{"formula": "SrTiSb", "sg": "No. 139", "case": "(110) plane strained biaxially by +1%", "xc": "OFR2", "near-Fermi-level density of states (DOS, window half-width ≈ 0.2 eV) [states/eV per atom]": 0.999, "strain energy E_s [meV per atom]": 1.402, "⟨σ_∥⟩ (tension positive) [GPa]": 1.012}
{"formula": "W₂O₂ClF₅", "sg": "No. 12", "xc": "r2SCAN+rVV10", "avg. NN distance (Cl) [Å]": 2.424}
{"formula": "YInS2", "sg": "R-3m", "xc": "optB88-vdW", "minimum optical phonon frequency ω_min at the Γ point (imaginary modes negative) [cm-1]": 46.03}
{"formula": "MgZnPb₂Br₈", "sg": "No. 12", "xc": "r2SCAN+D3(BJ)", "minimum first-shell coordination distance d_min of Mg [Å]": 2.693, "maximum first-shell bond length around magnesium [Å]": 2.721}
{"formula": "La2NbAsO8", "sg": "I-4m2", "case": "-1% biaxial strain in the (100) plane", "xc": "MACE-MPA-0 (machine-learned potential)", "mean atomic volume [Å³ per atom]": 16}
{"formula": "Ca₂Pd₃Zn", "sg": "No. 166", "xc": "PBEsol", "electron-phonon resistivity at 300 K [uOhm cm]": 10}
{"formula": "L10 TiAl", "case": "-2% [001] uniaxial strain", "xc": "HSE06", "mean atomic volume [Å³ per atom]": 16}
{"formula": "Zn₄N", "sg": "No. 221", "xc": "HSE06", "near-Fermi-level density of states (DOS, window half-width ≈ 0.4 eV) [states/eV per atom]": 0.275, "highest Gamma-point phonon wavenumber of the calculated cell [cm-1]": 406.6}
{"formula": "LiMgBO3", "sg": "P-1", "xc": "MACE-MPA-0+D3(BJ) (machine-learned potential)", "mean atomic volume [Å³ per atom]": 10}
{"formula": "Li₂InGaS₄", "sg": "No. 82", "xc": "r2SCAN+D3(BJ)-ATM", "reciprocal of the direction-averaged inverse hole effective mass [m0]": 0.711}
{"formula": "Co2FeAl", "sg": "Fm-3m", "case": "-0.75% uniaxial strain along [111]", "xc": "r2SCAN", "unit-cell parameter a [Å]": 5.650, "mass per unit volume [g/cm^3]": 7.391, "mean nearest-neighbor separation [Å]": 2.432, "minimum first-shell coordination distance d_min of Al [Å]": 2.433, "maximum first-shell bond length around aluminum [Å]": 2.451, "mean strain normal to the load axis [%]": 0.142, "expt.": "unstrained Co2FeAl (Fm-3m): a = 5.73 Å (bulk)"}
{"formula": "KAg₂Cu₃P₂", "sg": "No. 166", "xc": "PET-OMAD-S (machine-learned potential)", "minimum optical phonon frequency ω_min at the Γ point (imaginary modes negative) [cm-1]": 39.53}
{"formula": "Sc₃MoSn₂N₂", "sg": "No. 156", "xc": "MACE-MPA-0 (machine-learned potential)", "minimum optical phonon frequency ω_min at the Γ point (imaginary modes negative) [cm-1]": 57.53}
{"formula": "TiCuAl4", "sg": "Cmmm", "xc": "SevenNet-l3i5 (machine-learned potential)", "ΔH_f [eV per atom]": -0.1}
{"formula": "Ta₂Mn", "sg": "No. 140", "xc": "PBEsol+DMFT", "maximum PM-phase persistent d-shell moment [μB]": 0.661, "maximum short-time (τ = 0) d-shell moment [μB]": 2.083, "mass enhancement m*/m": 1.394}
{"formula": "W₂TaNbC₄", "sg": "No. 47", "xc": "r2SCAN", "ΔH_f [eV per atom]": -0.2}
{"formula": "Rh₃P₃I₅Cl", "sg": "No. 157", "xc": "HSE06+D3(BJ)", "mean atomic volume [Å³ per atom]": 23}
{"formula": "SrCa₂Zn₂Ga₂", "sg": "No. 166", "xc": "PET-OMat-S (machine-learned potential)", "Voigt–Reuss–Hill shear modulus [GPa]": 22.13, "modulus of elasticity (Hill average) [GPa]": 53.59, "single-crystal elastic constant C11 [GPa]": 82.57, "single-crystal elastic constant C12 [GPa]": 16.67, "single-crystal elastic constant C13 [GPa]": 20.84, "single-crystal elastic constant C33 [GPa]": 29.08}
{"formula": "Ti4RuAg", "sg": "P4/mmm", "xc": "HSE06", "remark": "without LO-TO splitting", "highest optical phonon frequency at Γ [cm-1]": 350}
{"formula": "wurtzite GaN", "sg": "P63mc", "xc": "PBEsol", "minimum optical phonon frequency ω_min at the Γ point (imaginary modes negative) [cm-1]": 136.4, "direction-averaged lattice contribution to the thermal conductivity at 300 K [W/m·K]": 224.4, "phonon thermal conductivity κ_ph in the plane normal to c at 300 K [W/m·K]": 225.7, "κ_L along the c axis at 300 K [W/m·K]": 222.0, "mean κ_lat of the monoisotopic crystal at T = 300 K [W/m·K]": 303.8, "expt.": "thermal conductivity = 2 W/(cm K), or 200 W/(m K) (approximate), thermal conductivity = 2 W/(cm K) (single crystal, 1e+18 carriers per cm³, in the basal plane, 298 K, n-type, laser flash), thermal conductivity = 2 W/(cm K) (single crystal, 1e+18 carriers per cm³, along c, 298 K, n-type, laser flash)"}
{"formula": "K3RbSr4Bi4", "sg": "I4mm", "xc": "HSE06", "ΔH_f [eV per atom]": -0.8}
{"formula": "RhAg₄", "sg": "No. 87", "xc": "r2SCAN", "mass per unit volume [g/cm^3]": 10.78, "mean nearest-neighbor separation [Å]": 2.831, "unit-cell parameter a [Å]": 6.361, "unit cell dimension c [Å]": 4.069, "average distance from Ag to its 12 nearest neighbors [Å]": 2.857}
{"formula": "Zr₂As₂S", "sg": "No. 139", "xc": "HSE12", "theoretical VBM–CBM gap [eV]": 0.0}
{"formula": "Ba₂ScTaO₆", "sg": "No. 12", "xc": "HSE06", "theoretical VBM–CBM gap [eV]": 4.7, "expt.": "Ba2ScTaO6 (Fm-3m): band gap = 4.66 eV (powder, diffuse reflectance)"}